compound  space group  case  method  remark  result  experiment
Au4In2SnSb  Pmm2  -  BLYP  -  volume per atom 25.0 Å^3/atom  -
orthorhombic ZnGeN2  Pna21  Be substituting for Zn, 1 in 8  HISS  -  calculated maximum gap around the Fermi energy 4.259 eV; calculated energy gap between occupied and unoccupied states 4.259 eV  undoped ZnGeN2 (Pna21): band gap 3.2 eV (powder, diffuse reflectance at room temperature)
tetragonal Co2CuTe4  I41/amd, tetragonal  neutral Cu_Co center, vs. pure elements, 28 atoms/cell  r2SCAN-L  doubtful: it includes the strain energy of another functional's geometry  defect formation energy 0.98 eV  -
LaSc5Zn4  P4/mmm  (101) surface, 9.8 Å film  HSE06  -  vacuum work function 3.48 eV  -
trigonal Bi2InSb3Te9  P3m1, trigonal  Pb_Bi center (site 1 of 2), substituted fraction x = 1/6  r2SCAN+rVV10  -  substitutional energy 0.05 eV  -
MnPd9Ag2  P4/mmm  Co substituting for Pd (site 1 of 4), 1 in 18  r2SCAN  -  substitutional energy 0.24 eV  -
CdZnS2  Cm  neutral Cd vacancy (site 1 of 2), 32-atom cell  r2SCAN  doubtful: the moment doesn't fit the electron count, so bands are partly filled on this k-mesh  total spin moment m_s of the cell 1.788 Bohr magnetons; largest single-site spin moment (m_max) 0.228 Bohr magnetons  -
Na4UO5  I4/m  neutral Na interstitial, 40-atom cell, from the pure elements  r2SCAN  doubtful: it includes the strain energy of another functional's geometry  defect formation energy 0.68 eV  -
monoclinic barium diazide  P21/m, monoclinic  Ge_N center (site 5 of 6), substituted fraction x = 1/48  r2SCAN+rVV10  doubtful: this method may have relaxed the cell to another structure than the given one  substitutional energy 3.97 eV  -
monoclinic Ga2InO6Sc  Cm, monoclinic  S_O center (next to 3 Ga), substituted fraction x = 1/18  HSE06  -  substitutional energy 1.67 eV  -
orthorhombic PdRu3Si3Zr2  Amm2, orthorhombic  (0 1 0) surface, film thickness 10.9 Å  HSE06  doubtful: it includes the strain energy of another functional's geometry  surface energy γ 2.52 J m-2  -
CoPdTiZr  -  thin (110)-oriented layer, ~8 Å thick, indexed on the ordered crystal's axes  PBEsol  -  vacuum work function 3.93 eV  -
tetragonal CuNi2  I41/amd, tetragonal  (1 0 1) surface, film thickness 10.3 Å  vdW-DF2  -  mean density of states in a window of roughly ±0.2 eV centred on E_F 1.260 states/eV per atom; spin polarisation of the electronic states near the Fermi level -68.14 %; largest single-site spin moment (m_max) 0.670 Bohr magnetons  -
trigonal AlCr8HfTa2  P3m1, trigonal  neutral V_Ta center (next to 3 Al, 12 Cr and 1 Ta), periodic cell with 36 atoms  optB86b-vdW  -  mean density of states in a window of roughly ±0.4 eV centred on E_F 0.963 states/eV per atom  -
WSi2C3  Imm2  (010) surface, 19.1 Å film  HLE17  -  vacuum work function 6.36 eV  -
orthorhombic perovskite lanthanum indium oxide  -  Re_In center, 25% Re substitution  HSE06  -  length of lattice vector a 5.987 angstrom; b-axis lattice constant 8.105 angstrom; c-axis length 5.647 angstrom; average bond length at the dopant site (6 nearest neighbors) 2.102 angstrom; ΔV/V (per-atom volumes) -2.120 %  -